Computed values

| crystal | symmetry | system | functional | remark | result | experiment |
|---|---|---|---|---|---|---|
| MgAl<sub>2</sub>Te<sub>4</sub> | Amm2, orthorhombic | temperature: 300 | r2SCAN+rVV10 | - | max. principal κ<sub>L</sub> (300 K, BTE, r2SCAN) 9.49 W/(m K); Tr(κ<sub>L</sub>)/3 of the isotopically pure material at 300 K (BTE, r2SCAN functional) 6.12 W/(m K); proportion of heat-carrying phonon scattering due to four-phonon interactions in an r2SCAN BTE calculation at 300 K 14.0 %; phonon mean free path at 50% cumulative lattice thermal conductivity at 300 K (BTE, r2SCAN) 37.3 nm; a-axis lattice thermal conductivity at 300 K (r2SCAN, phonon BTE) 9.49 W/(m K); b-axis lattice thermal conductivity at 300 K from the Boltzmann transport equation with r2SCAN 5.57 W/(m K) | - |
| ZnAl<sub>2</sub>SnAs<sub>4</sub> | I-4, tetragonal | temperature: 300 | r2SCAN+rVV10 | - | max. principal κ<sub>L</sub> (300 K, BTE, r2SCAN) 23.01 W/(m K); Tr(κ<sub>L</sub>)/3 of the isotopically pure material at 300 K (BTE, r2SCAN functional) 23.01 W/(m K); proportion of heat-carrying phonon scattering due to four-phonon interactions in an r2SCAN BTE calculation at 300 K 10.5 %; phonon mean free path at 50% cumulative lattice thermal conductivity at 300 K (BTE, r2SCAN) 307.2 nm; a-axis lattice thermal conductivity at 300 K (r2SCAN, phonon BTE) 23.01 W/(m K); b-axis lattice thermal conductivity at 300 K from the Boltzmann transport equation with r2SCAN 23.01 W/(m K) | - |
| AuAlSnTe<sub>4</sub> | I-4, tetragonal | temperature: 300 | r2SCAN+rVV10 | - | max. principal κ<sub>L</sub> (300 K, BTE, r2SCAN) 0.95 W/(m K); Tr(κ<sub>L</sub>)/3 of the isotopically pure material at 300 K (BTE, r2SCAN functional) 0.92 W/(m K); proportion of heat-carrying phonon scattering due to four-phonon interactions in an r2SCAN BTE calculation at 300 K 21.8 %; phonon mean free path at 50% cumulative lattice thermal conductivity at 300 K (BTE, r2SCAN) 39.7 nm; a-axis lattice thermal conductivity at 300 K (r2SCAN, phonon BTE) 0.95 W/(m K); b-axis lattice thermal conductivity at 300 K from the Boltzmann transport equation with r2SCAN 0.95 W/(m K) | - |
| Sc<sub>2</sub>S<sub>3</sub> | Fddd, orthorhombic | - | r²SCAN | - | max. principal κ<sub>L</sub> (300 K, BTE, r2SCAN) 5.33 W/(m K) | - |
| Pt2In2O7 | Fd-3m | temperature: 300 | r²SCAN | - | max. principal κ<sub>L</sub> (300 K, BTE, r2SCAN) 15.23 W/(m K); Tr(κ<sub>L</sub>)/3 of the isotopically pure material at 300 K (BTE, r2SCAN functional) 15.27 W/(m K); proportion of heat-carrying phonon scattering due to four-phonon interactions in an r2SCAN BTE calculation at 300 K 7.0 %; phonon mean free path at 50% cumulative lattice thermal conductivity at 300 K (BTE, r2SCAN) 126.7 nm; a-axis lattice thermal conductivity at 300 K (r2SCAN, phonon BTE) 15.23 W/(m K); b-axis lattice thermal conductivity at 300 K from the Boltzmann transport equation with r2SCAN 15.23 W/(m K) | - |
| ZnGa<sub>2</sub>GeN<sub>4</sub> | I-4, tetragonal | temperature: 300 | r²SCAN | - | max. principal κ<sub>L</sub> (300 K, BTE, r2SCAN) 87.93 W/(m K); Tr(κ<sub>L</sub>)/3 of the isotopically pure material at 300 K (BTE, r2SCAN functional) 97.92 W/(m K); proportion of heat-carrying phonon scattering due to four-phonon interactions in an r2SCAN BTE calculation at 300 K 3.3 %; phonon mean free path at 50% cumulative lattice thermal conductivity at 300 K (BTE, r2SCAN) 372.1 nm; a-axis lattice thermal conductivity at 300 K (r2SCAN, phonon BTE) 87.93 W/(m K); b-axis lattice thermal conductivity at 300 K from the Boltzmann transport equation with r2SCAN 87.93 W/(m K) | - |
| ZnBeTe<sub>2</sub> | P-4m2, tetragonal | temperature: 300, grain: 20 | r²SCAN | - | max. principal κ<sub>L</sub> (300 K, BTE, r2SCAN) 21.29 W/(m K); Tr(κ<sub>L</sub>)/3 of the isotopically pure material at 300 K (BTE, r2SCAN functional) 22.03 W/(m K); proportion of heat-carrying phonon scattering due to four-phonon interactions in an r2SCAN BTE calculation at 300 K 10.9 %; phonon mean free path at 50% cumulative lattice thermal conductivity at 300 K (BTE, r2SCAN) 109.6 nm; a-axis lattice thermal conductivity at 300 K (r2SCAN, phonon BTE) 21.29 W/(m K); b-axis lattice thermal conductivity at 300 K from the Boltzmann transport equation with r2SCAN 21.29 W/(m K) | - |
| LaB3O6 | Pca21 | temperature: 300 | r²SCAN | - | max. principal κ<sub>L</sub> (300 K, BTE, r2SCAN) 9.47 W/(m K); Tr(κ<sub>L</sub>)/3 of the isotopically pure material at 300 K (BTE, r2SCAN functional) 7.59 W/(m K); proportion of heat-carrying phonon scattering due to four-phonon interactions in an r2SCAN BTE calculation at 300 K 3.0 %; phonon mean free path at 50% cumulative lattice thermal conductivity at 300 K (BTE, r2SCAN) 32.4 nm; a-axis lattice thermal conductivity at 300 K (r2SCAN, phonon BTE) 5.81 W/(m K); b-axis lattice thermal conductivity at 300 K from the Boltzmann transport equation with r2SCAN 7.12 W/(m K) | - |
| PbBi<sub>6</sub>O<sub>12</sub> | P-1, triclinic | temperature: 300 | r²SCAN | - | max. principal κ<sub>L</sub> (300 K, BTE, r2SCAN) 1.37 W/(m K); Tr(κ<sub>L</sub>)/3 of the isotopically pure material at 300 K (BTE, r2SCAN functional) 1.17 W/(m K); proportion of heat-carrying phonon scattering due to four-phonon interactions in an r2SCAN BTE calculation at 300 K 13.2 %; phonon mean free path at 50% cumulative lattice thermal conductivity at 300 K (BTE, r2SCAN) 12.1 nm; a-axis lattice thermal conductivity at 300 K (r2SCAN, phonon BTE) 1.19 W/(m K); b-axis lattice thermal conductivity at 300 K from the Boltzmann transport equation with r2SCAN 1.25 W/(m K) | - |
| Zn<sub>2</sub>GeP<sub>2</sub>Se | I-4m2, tetragonal | temperature: 300 | r²SCAN | - | max. principal κ<sub>L</sub> (300 K, BTE, r2SCAN) 24.04 W/(m K); Tr(κ<sub>L</sub>)/3 of the isotopically pure material at 300 K (BTE, r2SCAN functional) 22.74 W/(m K); proportion of heat-carrying phonon scattering due to four-phonon interactions in an r2SCAN BTE calculation at 300 K 12.2 %; phonon mean free path at 50% cumulative lattice thermal conductivity at 300 K (BTE, r2SCAN) 197.2 nm; a-axis lattice thermal conductivity at 300 K (r2SCAN, phonon BTE) 24.04 W/(m K); b-axis lattice thermal conductivity at 300 K from the Boltzmann transport equation with r2SCAN 24.04 W/(m K) | - |
| ZrSn<sub>3</sub>O<sub>8</sub> | P2/c, monoclinic | - | r²SCAN | - | max. principal κ<sub>L</sub> (300 K, BTE, r2SCAN) 17.06 W/(m K); lattice heat conductivity over linear thermal expansivity (λ<sub>lat</sub>/α) at 300 K with the r2SCAN functional 4.35 MW/m | - |
| Ag2CdSnTe4 | I-4 | temperature: 300 | r²SCAN | - | max. principal κ<sub>L</sub> (300 K, BTE, r2SCAN) 1.39 W/(m K); Tr(κ<sub>L</sub>)/3 of the isotopically pure material at 300 K (BTE, r2SCAN functional) 1.36 W/(m K); proportion of heat-carrying phonon scattering due to four-phonon interactions in an r2SCAN BTE calculation at 300 K 30.5 %; phonon mean free path at 50% cumulative lattice thermal conductivity at 300 K (BTE, r2SCAN) 77.9 nm; a-axis lattice thermal conductivity at 300 K (r2SCAN, phonon BTE) 1.33 W/(m K); b-axis lattice thermal conductivity at 300 K from the Boltzmann transport equation with r2SCAN 1.33 W/(m K) | - |
| β-Y2Si2O7 | C2/m | temperature: 300 | r²SCAN | - | max. principal κ<sub>L</sub> (300 K, BTE, r2SCAN) 10.49 W/(m K); Tr(κ<sub>L</sub>)/3 of the isotopically pure material at 300 K (BTE, r2SCAN functional) 8.31 W/(m K); proportion of heat-carrying phonon scattering due to four-phonon interactions in an r2SCAN BTE calculation at 300 K 15.8 %; phonon mean free path at 50% cumulative lattice thermal conductivity at 300 K (BTE, r2SCAN) 40.1 nm; a-axis lattice thermal conductivity at 300 K (r2SCAN, phonon BTE) 10.48 W/(m K); b-axis lattice thermal conductivity at 300 K from the Boltzmann transport equation with r2SCAN 6.22 W/(m K) | thermal conductivity 6.3 W/(m K) (polycrystal, 295 K, steady-state thermoreflectance) |
| BeGeSb<sub>2</sub> | I-42d, tetragonal | - | r2SCAN+rVV10 | - | max. principal κ<sub>L</sub> (300 K, BTE, r2SCAN) 38.13 W/(m K) | - |
| SiBCP | P3m1, trigonal | temperature: 300, grain: 20 | r²SCAN | - | max. principal κ<sub>L</sub> (300 K, BTE, r2SCAN) 412.05 W/(m K); Tr(κ<sub>L</sub>)/3 of the isotopically pure material at 300 K (BTE, r2SCAN functional) 415.77 W/(m K); proportion of heat-carrying phonon scattering due to four-phonon interactions in an r2SCAN BTE calculation at 300 K 1.5 %; phonon mean free path at 50% cumulative lattice thermal conductivity at 300 K (BTE, r2SCAN) 780.6 nm; a-axis lattice thermal conductivity at 300 K (r2SCAN, phonon BTE) 412.05 W/(m K); b-axis lattice thermal conductivity at 300 K from the Boltzmann transport equation with r2SCAN 412.05 W/(m K) | - |
| CdAsP | Pna2<sub>1</sub>, orthorhombic | temperature: 300 | r2SCAN+rVV10 | - | max. principal κ<sub>L</sub> (300 K, BTE, r2SCAN) 6.26 W/(m K); Tr(κ<sub>L</sub>)/3 of the isotopically pure material at 300 K (BTE, r2SCAN functional) 5.97 W/(m K); proportion of heat-carrying phonon scattering due to four-phonon interactions in an r2SCAN BTE calculation at 300 K 9.4 %; phonon mean free path at 50% cumulative lattice thermal conductivity at 300 K (BTE, r2SCAN) 261.5 nm; a-axis lattice thermal conductivity at 300 K (r2SCAN, phonon BTE) 6.26 W/(m K); b-axis lattice thermal conductivity at 300 K from the Boltzmann transport equation with r2SCAN 5.28 W/(m K) | - |
| Sc<sub>3</sub>InS<sub>6</sub> | R3, rhombohedral | - | r²SCAN | - | max. principal κ<sub>L</sub> (300 K, BTE, r2SCAN) 3.15 W/(m K) | - |
| ZnCo<sub>3</sub>S<sub>4</sub> | I-42m, tetragonal | temperature: 300 | r²SCAN | without scattering by spins | max. principal κ<sub>L</sub> (300 K, BTE, r2SCAN) 43.25 W/(m K); Tr(κ<sub>L</sub>)/3 of the isotopically pure material at 300 K (BTE, r2SCAN functional) 44.90 W/(m K); a-axis lattice thermal conductivity at 300 K (r2SCAN, phonon BTE) 43.25 W/(m K); b-axis lattice thermal conductivity at 300 K from the Boltzmann transport equation with r2SCAN 43.25 W/(m K); r2SCAN BTE lattice thermal conductivity along c at 300 K 40.80 W/(m K) | - |
| PbSn<sub>2</sub>GeTe<sub>4</sub> | Cm, monoclinic | - | r2SCAN+rVV10 | - | max. principal κ<sub>L</sub> (300 K, BTE, r2SCAN) 1.16 W/(m K) | - |
| Al<sub>2</sub>GeTe | I-42d, tetragonal | temperature: 300 | r²SCAN | - | max. principal κ<sub>L</sub> (300 K, BTE, r2SCAN) 22.83 W/(m K); Tr(κ<sub>L</sub>)/3 of the isotopically pure material at 300 K (BTE, r2SCAN functional) 23.59 W/(m K); proportion of heat-carrying phonon scattering due to four-phonon interactions in an r2SCAN BTE calculation at 300 K 9.0 %; phonon mean free path at 50% cumulative lattice thermal conductivity at 300 K (BTE, r2SCAN) 379.2 nm; a-axis lattice thermal conductivity at 300 K (r2SCAN, phonon BTE) 22.83 W/(m K); b-axis lattice thermal conductivity at 300 K from the Boltzmann transport equation with r2SCAN 22.83 W/(m K) | - |
| ThGeO<sub>4</sub> | I4<sub>1</sub>/amd, tetragonal | temperature: 300 | r²SCAN | - | max. principal κ<sub>L</sub> (300 K, BTE, r2SCAN) 12.18 W/(m K); Tr(κ<sub>L</sub>)/3 of the isotopically pure material at 300 K (BTE, r2SCAN functional) 11.21 W/(m K); proportion of heat-carrying phonon scattering due to four-phonon interactions in an r2SCAN BTE calculation at 300 K 4.2 %; phonon mean free path at 50% cumulative lattice thermal conductivity at 300 K (BTE, r2SCAN) 55.9 nm; a-axis lattice thermal conductivity at 300 K (r2SCAN, phonon BTE) 10.67 W/(m K); b-axis lattice thermal conductivity at 300 K from the Boltzmann transport equation with r2SCAN 10.67 W/(m K) | - |
| pyrochlore Lu2Ge2O7 | Fd-3m | temperature: 300 | r²SCAN | - | max. principal κ<sub>L</sub> (300 K, BTE, r2SCAN) 4.02 W/(m K); Tr(κ<sub>L</sub>)/3 of the isotopically pure material at 300 K (BTE, r2SCAN functional) 4.06 W/(m K); proportion of heat-carrying phonon scattering due to four-phonon interactions in an r2SCAN BTE calculation at 300 K 16.1 %; phonon mean free path at 50% cumulative lattice thermal conductivity at 300 K (BTE, r2SCAN) 25.8 nm; a-axis lattice thermal conductivity at 300 K (r2SCAN, phonon BTE) 4.02 W/(m K); b-axis lattice thermal conductivity at 300 K from the Boltzmann transport equation with r2SCAN 4.02 W/(m K) | - |
| ZnBeMn<sub>2</sub>Ga<sub>4</sub>Mo<sub>3</sub>O<sub>16</sub> | P3m1, trigonal | temperature: 300 | r²SCAN | without scattering by spins | max. principal κ<sub>L</sub> (300 K, BTE, r2SCAN) 12.05 W/(m K); Tr(κ<sub>L</sub>)/3 of the isotopically pure material at 300 K (BTE, r2SCAN functional) 10.83 W/(m K); a-axis lattice thermal conductivity at 300 K (r2SCAN, phonon BTE) 12.05 W/(m K); b-axis lattice thermal conductivity at 300 K from the Boltzmann transport equation with r2SCAN 12.05 W/(m K); r2SCAN BTE lattice thermal conductivity along c at 300 K 8.03 W/(m K) | - |
| Cu<sub>2</sub>SiTe<sub>3</sub> | Cc, monoclinic | temperature: 300 | r²SCAN | - | max. principal κ<sub>L</sub> (300 K, BTE, r2SCAN) 6.70 W/(m K); Tr(κ<sub>L</sub>)/3 of the isotopically pure material at 300 K (BTE, r2SCAN functional) 6.47 W/(m K); proportion of heat-carrying phonon scattering due to four-phonon interactions in an r2SCAN BTE calculation at 300 K 11.8 %; phonon mean free path at 50% cumulative lattice thermal conductivity at 300 K (BTE, r2SCAN) 126.9 nm; a-axis lattice thermal conductivity at 300 K (r2SCAN, phonon BTE) 6.66 W/(m K); b-axis lattice thermal conductivity at 300 K from the Boltzmann transport equation with r2SCAN 6.25 W/(m K) | - |
| RbTlGa<sub>2</sub>Te<sub>3</sub> | C2/m, monoclinic | temperature: 300 | r2SCAN+rVV10 | - | max. principal κ<sub>L</sub> (300 K, BTE, r2SCAN) 0.91 W/(m K); Tr(κ<sub>L</sub>)/3 of the isotopically pure material at 300 K (BTE, r2SCAN functional) 0.63 W/(m K); proportion of heat-carrying phonon scattering due to four-phonon interactions in an r2SCAN BTE calculation at 300 K 22.1 %; phonon mean free path at 50% cumulative lattice thermal conductivity at 300 K (BTE, r2SCAN) 6.1 nm; a-axis lattice thermal conductivity at 300 K (r2SCAN, phonon BTE) 0.73 W/(m K); b-axis lattice thermal conductivity at 300 K from the Boltzmann transport equation with r2SCAN 0.44 W/(m K) | - |
| rock-salt CaO | Fm-3m | temperature: 300 | r²SCAN | - | max. principal κ<sub>L</sub> (300 K, BTE, r2SCAN) 28.24 W/(m K); Tr(κ<sub>L</sub>)/3 of the isotopically pure material at 300 K (BTE, r2SCAN functional) 29.46 W/(m K); proportion of heat-carrying phonon scattering due to four-phonon interactions in an r2SCAN BTE calculation at 300 K 10.0 %; phonon mean free path at 50% cumulative lattice thermal conductivity at 300 K (BTE, r2SCAN) 33.4 nm; a-axis lattice thermal conductivity at 300 K (r2SCAN, phonon BTE) 28.24 W/(m K); b-axis lattice thermal conductivity at 300 K from the Boltzmann transport equation with r2SCAN 28.24 W/(m K) | thermal conductivity 14 W/(m K) (ceramic, pore-free) |
| PtHfO<sub>4</sub> | P2/c, monoclinic | - | r²SCAN | - | max. principal κ<sub>L</sub> (300 K, BTE, r2SCAN) 23.03 W/(m K); lattice heat conductivity over linear thermal expansivity (λ<sub>lat</sub>/α) at 300 K with the r2SCAN functional 5.98 MW/m | - |
| Zn<sub>2</sub>GaO<sub>2</sub>N | R3m, rhombohedral | temperature: 300 | r²SCAN | - | max. principal κ<sub>L</sub> (300 K, BTE, r2SCAN) 48.15 W/(m K); Tr(κ<sub>L</sub>)/3 of the isotopically pure material at 300 K (BTE, r2SCAN functional) 47.26 W/(m K); proportion of heat-carrying phonon scattering due to four-phonon interactions in an r2SCAN BTE calculation at 300 K 8.9 %; phonon mean free path at 50% cumulative lattice thermal conductivity at 300 K (BTE, r2SCAN) 165.8 nm; a-axis lattice thermal conductivity at 300 K (r2SCAN, phonon BTE) 48.15 W/(m K); b-axis lattice thermal conductivity at 300 K from the Boltzmann transport equation with r2SCAN 48.15 W/(m K) | - |
| wurtzite MgTe | - | - | r2SCAN+rVV10 | - | max. principal κ<sub>L</sub> (300 K, BTE, r2SCAN) 15.24 W/(m K) | - |
| CaSc<sub>2</sub>Se<sub>4</sub> | P2/m, monoclinic | - | r2SCAN+rVV10 | - | max. principal κ<sub>L</sub> (300 K, BTE, r2SCAN) 7.75 W/(m K) | - |
| Be<sub>10</sub>O<sub>7</sub>N<sub>2</sub> | P3m1, trigonal | temperature: 300, grain: 20 | r²SCAN | - | max. principal κ<sub>L</sub> (300 K, BTE, r2SCAN) 170.54 W/(m K); Tr(κ<sub>L</sub>)/3 of the isotopically pure material at 300 K (BTE, r2SCAN functional) 139.39 W/(m K); proportion of heat-carrying phonon scattering due to four-phonon interactions in an r2SCAN BTE calculation at 300 K 4.4 %; phonon mean free path at 50% cumulative lattice thermal conductivity at 300 K (BTE, r2SCAN) 58.1 nm; a-axis lattice thermal conductivity at 300 K (r2SCAN, phonon BTE) 170.54 W/(m K); b-axis lattice thermal conductivity at 300 K from the Boltzmann transport equation with r2SCAN 170.54 W/(m K) | - |
| SnGeTe2 | P21/m | - | r2SCAN+rVV10 | - | max. principal κ<sub>L</sub> (300 K, BTE, r2SCAN) 2.95 W/(m K) | - |